Calculated properties

With PBE+rVV10L, we obtain for 1T-vanadium ditelluride (uniaxial strain ε = +3% along [0001]) a magnetic moment per atom of 0.23 μ_B/atom.
With DFT (PBEsol), we obtain for trigonal HfTiNbN3 (hafnium titanium niobium nitride) (space group P-3m1, no. 164) (ordered P-3m1 structure with 33% unlike-atom pairs) a density of states within about 0.4 eV of the Fermi energy of 0.397 states/eV per atom and an E − E(P3m1 ordering) of 0.602 meV per atom.
Calculations on HfSSe (space group P3m1) (-0.5% biaxial strain in the (0001) plane) with rev-vdW-DF2 yield a cell volume per atom of 23.0 Å³/atom.
Calculations on trigonal Ag2MnN2 (silver manganese nitride) (space group P-3m1, no. 164) with DFT (PBEsol) yield a cell volume per atom of 11.5 Å³/atom.
With DFT (PBE), we obtain for defect chalcopyrite zinc indium telluride ((001) in-plane biaxial strain of +1.6%, no out-of-plane cell relaxation) a strain energy Es of 2.762 meV per atom and a ⟨σ∥⟩ (tension positive) of 0.787 GPa.
Calculations on tetragonal Sr2MoWO8 (strontium molybdenum tungsten oxide) (space group I-4, no. 82) with DFT (PBE) yield a mass per unit volume of 5.340 g/cc, an average distance from each atom to its closest neighbor of 1.927 Å, an a-axis lattice constant of 5.468 Å, a lattice parameter c of 12.13 Å and a mean bond length between the Sr site and its 8 nearest neighbours of 2.627 Å.
Calculations on β-lutetium pyrosilicate with DFT (PBE) yield a conduction-band effective mass of 0.46 m_0.
Calculations on InAlSb2 (space group I-42d) (+3% biaxial strain in the (001) plane) with PBE+D4 yield a strain energy Es of 11.40 meV per atom and a ⟨σ∥⟩ (tension positive) of 1.828 GPa.
Calculations on BaSrTi2O6 (space group P4/mmm) with DFT (PBE) yield a conduction-band effective mass of 0.59 m_0.
Calculations on tetragonal SnZnO2 (tin zinc oxide) (space group P4mm, no. 99) (pressure: 4 GPa) with PW91 yield a calculated E_gap of 0.86 eV.
Calculations on monoclinic zirconium titanate (ZrTiO4) (space group P2/c, no. 13) with BLYP yield a conduction-band effective mass of 0.69 m_0.
Calculations on rhombohedral CoNiSi4 (cobalt nickel silicide) (space group R-3m, no. 166) (-0.5% (10-10) biaxial strain) with SevenNet-l3i5 (machine-learned potential) yield a cell volume per atom of 12.9 Å³/atom.
With DFT (PBEsol), we obtain for monoclinic GeO12Si4Sn (space group C2, no. 5) a cell volume per atom of 13.6 Å³/atom.
With MACE-MPA-0+D3(BJ) (machine-learned potential), we obtain for orthorhombic Ba3SnTi2O9 (barium tin titanium oxide) (space group Amm2, no. 38) a modulus of rigidity (Hill average) of 80.22 GPa, a VRH Young's modulus of 197.2 GPa, a Poisson's ratio (Voigt–Reuss–Hill average) of 0.229, an isotropic aggregate VP of 6.021 km s⁻¹, a transverse elastic wave velocity in the polycrystal of 3.570 km s⁻¹ and a θD^el of 493.7 K.
With revPBE, we obtain for hexagonal yttrium orthoaluminate (space group P63/mmc, no. 194) (remark: doubtful: it includes the strain energy of another functional's geometry) an energy relative to the I4/mcm phase of 47.66 meV per atom.
Calculations on rock salt scandium nitride (uniaxial strain ε = +2% along [001]) with MACE-MPA-0+D3(BJ) (machine-learned potential) yield a cell volume per atom of 11.4 Å³/atom. In experiments on unstrained ScN (Fm-3m), the volume is 10.94 Å³/atom (diffraction).
With GFN1-xTB (tight binding), we obtain for fluorite-type CoSi2 (space group Fm-3m) (at 3 GPa) a softest optical mode frequency at q = 0 (negative if unstable) of 325.0 cm^-1.
With DFT (PBE), we obtain for orthorhombic intermetallic ZrCrMn (space group Amm2, no. 38) a magnetic moment per atom of 0.00 μ_B/atom.
With PET-MAD-S 1.6 (machine-learned potential), we obtain for beta-tin nitride (space group P63/m, no. 176) (+3% (0001) biaxial strain) a strain energy Es of 20.59 meV per atom and a ⟨σ∥⟩ (tension positive) of 6.530 GPa.
With DFT (PBE), we obtain for Fe3NiB4 (space group Pm) (+2.4% biaxial strain in the (010) plane) a cell volume per atom of 8.2 Å³/atom.
With GFN1-xTB (tight binding), we obtain for trigonal Mo3S6Se2W (space group P3m1, no. 156) ((0001) in-plane biaxial strain of +4.5%, no out-of-plane cell relaxation) (remark: doubtful: it relaxed to a cell whose proportions differ from the given one's by over 8%) a calculated E_gap of 0.02 eV.
Calculations on CoRh (space group C2/m) (on the lattice of RuRh) with DFT (PBE) yield an average distance from each atom to its closest neighbor of 2.643 Å and a mean bond length between the Co site and its 12 nearest neighbours of 2.690 Å.
With DFT (PBE), we obtain for rhombohedral IrCo3Si4 (iridium cobalt silicide) (space group R3, no. 146) (uniaxial strain ε = +1% along [0001]) a softest optical mode frequency at q = 0 (negative if unstable) of 130.8 cm^-1.
With DFT (PBEsol), we obtain for monoclinic chromium(II,III) fluoride (Cr2F5) (space group C2/c, no. 15) a magnetic moment per atom of 1.00 μ_B/atom.